DFT results

RPA@r²SCAN run on RuTaLiGe [F-43m] finished: ΔEf = -0.43 eV atom⁻¹
WC run on Al2GaBP4 [Amm2] (remark: doubtful: it includes the strain energy of another functional's geometry) finished: ΔEf = -0.32 eV atom⁻¹
DFT-PBEsol run on PtIrSi2 [Pmn2_1] finished: ΔEf = -0.79 eV atom⁻¹
DFT-r2SCAN run on Be2Hg2Zn3Te7 [R3m] finished: ΔEf = -0.38 eV atom⁻¹
vdW-DF3-opt1 run on MgCaSbCl [R-3m] finished: ΔEf = -1.47 eV atom⁻¹
RPA@r²SCAN run on chalcopyrite-type CuPN2 finished: ΔEf = -0.21 eV atom⁻¹
DFT-PBEsol run on Ag2SrS2 [P-3m1] finished: ΔEf = -0.91 eV atom⁻¹
rVV10 run on GaLa2SbTe6 [Cm] finished: ΔEf = -0.76 eV atom⁻¹
DFT-PBEsol run on GaZr2 [I4/mmm] finished: ΔEf = -0.40 eV atom⁻¹ [measured: GaZr2 (I4/mcm): formation enthalpy -160.2 kJ/mol (powder, high-temperature direct synthesis calorimetry)]
DFT (LDA) run on aluminum(III) oxide [R3m] (remark: doubtful: it includes the strain energy of another functional's geometry) finished: ΔEf = -3.28 eV atom⁻¹ [measured: Al2O3 (phase not stated): formation enthalpy -1675 kJ/mol]
SOGGA run on RhTi [Cmmm] finished: ΔEf = -0.75 eV atom⁻¹ [measured: RhTi (phase not stated): formation enthalpy -143 kJ/mol (calorimetry at 1400 K, high-temperature mixing calorimetry)]
DFT-HSE06 run on HgAgCuGeS3Te [P1] finished: ΔEf = -0.29 eV atom⁻¹
AM05 run on AlGaZn2Sc [Imm2] (remark: doubtful: it includes the strain energy of another functional's geometry) finished: ΔEf = -0.31 eV atom⁻¹
MACE-MPA-0 (machine-learned potential) run on W2Ti2C3 [C2/m] finished: ΔEf = -0.56 eV atom⁻¹
DFT-PBEsol run on Rb2CAs2 [C2/m] finished: ΔEf = 0.07 eV atom⁻¹
PBEsol+D3 run on PbK2GeBr6 [R3] (remark: doubtful: it includes the strain energy of another functional's geometry) finished: ΔEf = -1.35 eV atom⁻¹
r²SCAN+SOC run on Sn3Te4 [R-3m] (remark: doubtful: it includes the strain energy of another functional's geometry) finished: ΔEf = -0.22 eV atom⁻¹
DFT-HSE06 run on GaZr2N [P6_3/mmc] (remark: doubtful: it includes the strain energy of another functional's geometry) finished: ΔEf = -1.26 eV atom⁻¹
PET-OMat-S (machine-learned potential) run on Ni3YSi2 [Cmmm] finished: ΔEf = -0.71 eV atom⁻¹
DFT-HSE06 run on Y3Sb2Te [P-3m1] finished: ΔEf = -1.50 eV atom⁻¹
WC run on ordered PbZnS1.5Te0.5 [P3m1] finished: ΔEf = -0.38 eV atom⁻¹
rMS-RPBEl run on AuSr2 [I4/mmm] finished: ΔEf = -0.48 eV atom⁻¹
DFT-r2SCAN run on Y2NiZn [Fm-3m] finished: ΔEf = -0.35 eV atom⁻¹
DFT-HSE06 run on ordered MgS0.2Te0.8 [R3m] finished: ΔEf = -1.11 eV atom⁻¹